DFT results

ScGaO₃ in No. 155, lattice fixed to that of ScAlO₃
functional: r2SCAN+rVV10
effective mass of electrons: 0.57 m_0

ThBiSe in No. 129
functional: r2SCAN
bulk modulus B0: 77 GPa

ordered Hf₀.₅Ti₀.₅O₂ in No. 7
functional: PBEsol
⟨dNN⟩ (Ti site, 7-fold coordination): 2.115 Å

GeSi₂N₄ in No. 160, +1.2% strain applied along the [11̄00] axis
functional: PBE
hole effective mass mh* harmonically averaged over directions: 0.851 m_0
strain-induced change in total energy: 1.907 meV atom⁻¹
σ (uniaxial, tension positive): 6.101 GPa

Al2AsSb in R3m, +1.5% biaxial strain in the (0001) plane
functional: MACE-MPA-0 (machine-learned potential)
remark: without LO-TO splitting
highest Γ-point phonon frequency: 324 cm^-1

dhcp Cu
functional: PBE+D3(BJ)
D(E) averaged from about 0.2 eV below to about 0.2 eV above EF: 0.306 states/eV per atom
⟨vF⟩: 9.842 10⁵ m/s

HfZr3Si4 in Pm
functional: PET-OMAD-S (machine-learned potential)
lowest zone-center optical phonon frequency (negative if imaginary): 122.7 cm^-1

Li₂Co₃CuB in No. 227
functional: PBE
lattice constant a: 10.48 Å

cubic perovskite CaHfO₃, at a pressure of 4 GPa
functional: WC
computed energy gap: 3.56 eV

ordered Mg₀.₅Zn₀.₅Te in No. 156, +2.4% biaxial strain parallel to (0001)
functional: HSE06@PBE
computed min. direct gap: 2.034 eV

ordered Hg₀.₅Zn₀.₅Se₀.₂₅Te₀.₇₅ in No. 160
functional: Stillinger-Weber (force field)
C44: 15.65 GPa
Poisson's ratio νH in the Hill approximation: 0.337
speed of sound (longitudinal, polycrystalline): 3.231 km/s
transverse wave speed cT in a polycrystalline solid: 1.601 km/s
Debye temperature derived from elastic moduli: 173.0 K

In5P3As2 in R3m, +2.4% biaxial strain in the (0001) plane
functional: PBEsol
strain-induced change in total energy: 11.53 meV atom⁻¹
average in-plane stress (tensile positive): 2.823 GPa

SnSi4Ge5 in I-4m2
functional: HSE06
computed min. direct gap: 0.850 eV

CdSnSSe in No. 38, at a pressure of 6 GPa
functional: r2SCAN
lattice constant a: 3.980 Å
length of lattice vector b: 3.861 Å
c-axis lattice parameter: 11.41 Å
ρ_calc: 6.479 g/cc
average nearest-neighbor distance: 2.682 Å
first-shell ⟨d⟩ at the Cd site: 2.590 Å

TaMoSeTe₃, sheet
functional: r2SCAN
average nearest-neighbor distance: 2.659 Å
thickness between the outermost atoms: 3.694 Å
lattice constant a: 3.581 Å
length of lattice vector b: 6.197 Å
⟨dNN⟩ (Ta site, 6-fold coordination): 2.743 Å

GeSi₅ in No. 12, +3.6% biaxial strain parallel to (100)
functional: PBEsol
lattice constant a: 14.10 Å
length of lattice vector b: 3.993 Å
c-axis lattice parameter: 9.550 Å
ρ_calc: 2.757 g/cc
average nearest-neighbor distance: 2.384 Å
minimum first-shell distance around Ge: 2.426 Å

ordered TiS₀.₂₅Se₁.₅Te₀.₂₅ in No. 156
functional: rev-vdW-DF2
atomic volume: 22.4 Å3/atom

HfNbTi₂O₈ in No. 3
functional: PBEsol
⟨dNN⟩ (Nb site, 6-fold coordination): 1.994 Å

Ta₂VC₃ in No. 15
functional: LDA
remark: doubtful: it includes the strain energy of another functional's geometry
configurational energy (Immm ordering taken as zero): -0.913 meV atom⁻¹

NiPS₃ in No. 12, +3% biaxial strain in (001), no Poisson relaxation
functional: vdW-DF-cx
largest atomic spin magnetic moment: 1.045 μB
expt.: unstrained NiPS3 (monoclinic layered honeycomb, C2/m): ordered moment = 1.05 μB (for Ni, quoted from earlier experiment)

Ir₃Ga in No. 221
functional: r2SCAN
lowest zone-center optical phonon frequency (negative if imaginary): 80.91 cm^-1

Ba2SrIrO6 in Fm-3m
functional: r2SCAN
remark: not the ground state
D(E) averaged from about 0.2 eV below to about 0.2 eV above EF: 0.932 states/eV per atom
largest atomic spin magnetic moment: 0.000 μB

Ge3Si7 in Imm2, +0.8% biaxial strain in the (001) plane
functional: PBEsol
atomic volume: 21.0 Å3/atom

ScZnAlO₄ in No. 160, -2.4% biaxial strain parallel to (0001)
functional: PW91
computed energy gap: 3.46 eV